Simulation summary

- trigonal Ga3SbAs2 [P3m1]: DFT (PBEsol) bulk modulus K 61 GPa
- orthorhombic AlIn3PSb3 [Pmm2]: PET-OMAD-S (machine-learned potential) bulk modulus K 47 GPa
- full-Heusler GaFeCo2: PET-OMat-S (machine-learned potential) bulk modulus K 192 GPa
- trigonal SnTiS4 [P3m1]: MACE-MPA-0+D3(BJ) (machine-learned potential) bulk modulus K 46 GPa
- rock-salt ZrN [Fm-3m]: AM05 bulk modulus K 270 GPa; vs experimental value: bulk modulus 248 GPa
- antifluorite ReK2Cl6 [Fm-3m]: DFT (PBE) (remark: not the ground state) bulk modulus K 12 GPa; vs experimental value: bulk modulus 16.1 GPa
- B2 AgMg [Pm-3m]: DFT (PBEsol) bulk modulus K 75 GPa; vs experimental value: bulk modulus 68.6 GPa (beta', single crystal, 77 K, from single-crystal elastic constants)
- trigonal Al3In3N2As4 [P3m1]: MACE-MPA-0 (machine-learned potential) bulk modulus K 73 GPa